1. monoclinic In8P7Sb [Cm]: GFN1-xTB (tight binding) volume 27.4 Å³ per atom
2. orthorhombic Ga5As4Sb [Imm2], +1% biaxial strain in the (010) plane: GFN1-xTB (tight binding) volume 25.3 Å³ per atom
3. monoclinic Nb6C5, +2.4% biaxial strain in the (001) plane: GGA-PBEsol volume 12.3 Å³ per atom [lab value: unstrained Nb6C5 (C2/m): volume = 12.00 Å³/atom (diffraction)]
4. rhombohedral Hf2Zr3CN4 [R-3m], +1% biaxial strain in the (0001) plane: GGA-PBEsol volume 11.9 Å³ per atom